[vdW-DF-cx] In4S2SeTe3 [P1], +1% isotropic strain within the (010) plane: calculated smallest direct gap = 0.991 eV
[SevenNet-0 (machine-learned potential)] Ba2CdO3 [Immm]: volume = 19 Å³/atom
[r²SCAN] Al3PAsSb [Cm], +6.75% shear strain between [010] and [001]: energy relative to the unstrained cell = 15.30 meV/atom, shear stress = 3.009 GPa
[r2SCAN+D3(BJ)] H6IrLa [R-3m], +1.2% isotropic strain within the (11-20) plane: volume = 9 Å³/atom
[r²SCAN] Ag2Ga2S3Te [C2]: lowest optical phonon at the zone centre (negative if imaginary) = 24.28 cm⁻¹
[PBEsol] MgMn3SSeTe2 [Pm], using the MgCd3SeSTe2 cell parameters: largest spin moment on one atom = 4.415 μB
[r2SCAN-L] In3SbTe2 [I4/mmm]: volume = 30 Å³/atom
[LDA] 3R-MoTe2, under 3 GPa: volume = 23 Å³/atom [measured: MoTe2 (P63/mmc) at ambient pressure: volume = 24.96 Å³/atom (diffraction)]